How well do first-principles methods describe NdN (Fm-3m)?

Net moment. Calculations give 1.494 μB/atom with PBE, 1.5 μB/atom with r2SCAN, 1.5 μB/atom with HSE06, 1.5 μB/atom with HSE06+D3(BJ), 1.5 μB/atom with HSEsol, 1.496 μB/atom with LDA+U, 1.471 μB/atom with LDA, 1.484 μB/atom with PBEsol and 1.467 μB/atom with PBEsol+SOC. Measurements give 1.55 μB (saturation moment per atom, NaCl type, 0 K).

Debye temperature. Calculations give 468 K with r2SCAN. Experiment gives 360 K (ceramic, calorimetric, approximate value) and 300 K.

Volume. Calculations give 17.02 Å³/atom with HSE06, 16.65 Å³/atom with PBEsol, 16.86 Å³/atom with PBE+D3, 17.21 Å³/atom with PBE, 16.99 Å³/atom with revTPSS, 17.35 Å³/atom with BEEF-vdW, 17.04 Å³/atom with PBE0, 16.97 Å³/atom with r2SCAN+D3, 16.32 Å³/atom with LDA, 16.96 Å³/atom with rev-vdW-DF2, 17.14 Å³/atom with r2SCAN, 17.03 Å³/atom with r2SCAN0, 17.1 Å³/atom with r2SCAN-L and 16.68 Å³/atom with HSEsol. Measurements give 16.90 Å³/atom (diffraction) and 17.08 Å³/atom (diffraction).